Volume, by material and method

Ca19Ag8N7 (Fm-3m). In the lab it is 23.57 Å³/atom (diffraction). Calculations give 22.3 Å³/atom with r²SCAN.

Magnéli phase V3O5 (P2/c). Experiment gives 10.24 Å³/atom (diffraction). Calculations give 10.19 Å³/atom with r2SCANh, 10.22 Å³/atom with HSE06 and 10.23 Å³/atom with r2SCAN+U+rVV10.

GeS2 (I-42d). Experiment gives 22.88 Å³/atom (diffraction). Calculations give 24.67 Å³/atom with HSE06, 23.36 Å³/atom with PBEsol and 24.21 Å³/atom with r²SCAN.

CsAg5Te3 (P42/mnm). In the lab it is 27.51 Å³/atom (diffraction). Calculations give 24.99 Å³/atom with LDA, 27.32 Å³/atom with r2SCAN+D4 and 26.19 Å³/atom with PBEsol.

L21 DyAg2In. In the lab it is 20.62 Å³/atom (diffraction) and 20.27 Å³/atom (diffraction). Calculations give 20.83 Å³/atom with r²SCAN, 21.34 Å³/atom with PET-OMat-S (machine-learned potential) and 20.21 Å³/atom with PBEsol.

Ta4BTe8 (Pbam). In the lab it is 25.30 Å³/atom (diffraction). Calculations give 27.69 Å³/atom with r²SCAN and 26.29 Å³/atom with r2SCAN+rVV10.

BaY2CoO5 (Pnma). Experiment gives 13.78 Å³/atom (diffraction). Calculations give 13.73 Å³/atom with HSE06 and 13.82 Å³/atom with r2SCAN+U.

full-Heusler Ni2HfSn (Fm-3m). Experiment gives 15.19 Å³/atom (diffraction). Calculations give 14.41 Å³/atom with LDA, 15.53 Å³/atom with PBE and 15.11 Å³/atom with HSE06.

WNi4 (I4/m). In the lab it is 11.67 Å³/atom (diffraction). Calculations give 11.3 Å³/atom with HSE06, 10.97 Å³/atom with LDA and 11.27 Å³/atom with PBEsol.

SbAsO3 (P21/c). In the lab it is 16.22 Å³/atom (diffraction) and 16.33 Å³/atom (diffraction). Calculations give 18.5 Å³/atom with PBE, 16.37 Å³/atom with rVV10 and 16.85 Å³/atom with r²SCAN.

BiClF8 (P-1). In the lab it is 15.43 Å³/atom (diffraction). Calculations give 15.86 Å³/atom with HSE06+D3 and 14.43 Å³/atom with r2SCAN+rVV10.

BaCu2Se2 (I4/mmm). Measurements give 21.52 Å³/atom (diffraction). Calculations give 21.51 Å³/atom with r²SCAN, 21.77 Å³/atom with HSE06 and 20.6 Å³/atom with PBEsol.

Mg3SiO4F2 (Pnma). Measurements give 10.38 Å³/atom (296 K, diffraction). Calculations give 10.51 Å³/atom with r²SCAN, 10.42 Å³/atom with r2SCAN+rVV10 and 10.54 Å³/atom with the RPA on the volume (on r2SCAN's orbitals).

Tl3V5O14 (P31m). In the lab it is 15.29 Å³/atom (296 K, diffraction). Calculations give 15.39 Å³/atom with r²SCAN, 14.68 Å³/atom with r2SCAN+U+rVV10 and 16.19 Å³/atom with PBEsol.

Ta2Se (P4/nmm). In the lab it is 18.67 Å³/atom (diffraction). Calculations give 17.96 Å³/atom with LDA, 19.52 Å³/atom with r²SCAN and 19.5 Å³/atom with HSE06.

RbZnBP2O8 (P-1). Experiment gives 13.59 Å³/atom (diffraction). Calculations give 13.6 Å³/atom with r²SCAN.